Mo₃S₄Te₂, 2D slab, -0.8% uniaxial strain along a shortest lattice vector / PBE0@PBE / calculated smallest direct gap 2.838 eV
cubic tantalum metal (space group Im-3m) / PBEsol / elastic constant C44 77.44 GPa / Poisson's ratio (Hill average) 0.350 / longitudinal speed of sound in a polycrystal 4.210 km/s / transverse speed of sound in a polycrystal 2.022 km/s / elastic Debye temperature 260.0 K; vs measured: C44 = 82.6 GPa (single crystal), Poisson's ratio = 0.35 (bcc, soft annealed), longitudinal speed of sound = 4100 m/s, or 4.1 km/s (bcc), transverse speed of sound = 2.03 km/s, Debye temperature = 240 K (compiled low-temperature limit)
Ta2V2TiC5 (space group I4/mmm) / r²SCAN / density 9.311 g/cm³ / mean distance to the nearest neighbour 2.100 Å / lattice constant a 3.074 Å / lattice constant c 21.58 Å / mean distance from the V site to its 6 nearest neighbours 2.159 Å
rock-salt InN (space group Fm-3m) / PBE / bulk modulus 162 GPa; vs measured: bulk modulus = 170 GPa (rocksalt)
FeB-type zirconium monosilicide / r²SCAN / bulk modulus 149 GPa
rhombohedral indium sesquioxide, -1.6% biaxial strain in the (0001) plane / HSE06@PBE / calculated band gap 2.74 eV; vs measured: unstrained In2O3 (corundum (α), R-3c): optical gap = 3.7 eV
rhombohedral ScGaO₃ (space group R32), +1% biaxial strain in the (0001) plane / PBE / strain normal to the (0001) plane -0.847 %
monoclinic Bi₃SbTe₆ (space group Pm) / HSE06@PBE / calculated smallest direct gap 0.460 eV
Sb2TeSe (space group R-3m) / PBE / calculated band gap 0.00 eV
ZrSnS2Se2 (space group C2), +1.5% uniaxial strain along [010] / PET-OMat-S (machine-learned potential) / volume 33.3 Å³ per atom
SrTiNi2Zn (space group Amm2), +2% biaxial strain in the (001) plane, other dimensions held / PBEsol / density of states within about 0.2 eV of the Fermi level 0.896 states/eV per atom / energy relative to the unstrained cell 4.202 meV/atom / mean in-plane stress, positive in tension 2.052 GPa
Ge3Sn (space group C2/m) / GFN1-xTB (tight binding) / lowest optical phonon at the zone centre (negative if imaginary) 45.84 cm⁻¹
monoclinic CdMnO₂ (space group C2/m) / PBE+U / largest spin moment on one atom 4.238 μB
orthorhombic Ru₃IrO₈ (space group Cmmm), +2% biaxial strain in the (010) plane, other dimensions held / LAK / density of states within about 0.4 eV of the Fermi level 0.506 states/eV per atom / energy relative to the unstrained cell 17.48 meV/atom / mean in-plane stress, positive in tension 12.78 GPa
tetragonal barium orthoplumbate (space group I4/mmm), on the lattice of Ba2SnO4 / PBE / mean distance to the nearest neighbour 2.263 Å / mean distance from the Pb site to its 6 nearest neighbours 2.140 Å
LiNiGa2 (space group Fm-3m) / PBEsol / volume 12.4 Å³ per atom
hexagonal germanium carbide (space group P6₃mc), on the lattice of SiC / WC / calculated smallest direct gap 3.740 eV
tetragonal CoNiAl₂ (space group P4/mmm), +1.2% biaxial strain in the (100) plane / LDA / volume 11.2 Å³ per atom
rhombohedral Li₃CuF₆ (space group R-3) / PBE / volume 10.6 Å³ per atom
NiZnSb (space group F-43m) / rev-vdW-DF2 / density of states within about 0.2 eV of the Fermi level 0.367 states/eV per atom / mean Fermi velocity 8.650 10⁵ m/s
rhombohedral Hf₄ZrN₅ (space group R-3m), at 6 GPa / LDA / volume 11.0 Å³ per atom
HfTiCu2Ge2 (space group I4mm), +3.6% biaxial strain in the (110) plane, other dimensions held / PBEsol (remark: doubtful) / energy relative to the unstrained cell 41.06 meV/atom
monoclinic zinc metasilicate (space group C2/m) / PBE / formation energy -2.03 eV per atom; vs measured: ZnSiO3 (phase not stated): formation enthalpy = -294.6 kcal/mol (298 K)
trigonal InAl₂Sb₃ (space group P3m1) / PET-OMat-S (machine-learned potential) / volume 32.3 Å³ per atom
ScInO3 (space group C2/m) / PBE / electron effective mass 0.42 electron masses
monoclinic MoTiV₂O₈ (space group Cm) / MACE-MPA-0 (machine-learned potential) (remark: without LO-TO splitting) / highest zone-center phonon 813 cm⁻¹
HfS3, sheet, +2.4% biaxial strain in its plane / PW91 / calculated smallest direct gap 1.235 eV
tetragonal CuNi₃Zn₄ (space group I4/mmm), +0.8% biaxial strain in the (001) plane / r²SCAN / density of states within about 0.2 eV of the Fermi level 0.384 states/eV per atom / energy relative to the unstrained cell 0.675 meV/atom / mean in-plane stress, positive in tension 0.945 GPa
tetragonal HfZr₃O₈ (space group P-4m2) / PBE / formation energy -3.42 eV per atom
tetragonal CoNiSi₄ (space group P4/mmm) / PBEsol / volume 12.7 Å³ per atom
cubic ScNiSb (space group F-43m), on the lattice of HoNiSb / PBEsol / mean distance to the nearest neighbour 2.713 Å / mean distance from the Sc site to its 4 nearest neighbours 2.713 Å
cubic PdNi₃ (space group Fm-3m) / PBEsol / lattice constant a 5.713 Å / density 10.06 g/cm³ / mean distance to the nearest neighbour 2.474 Å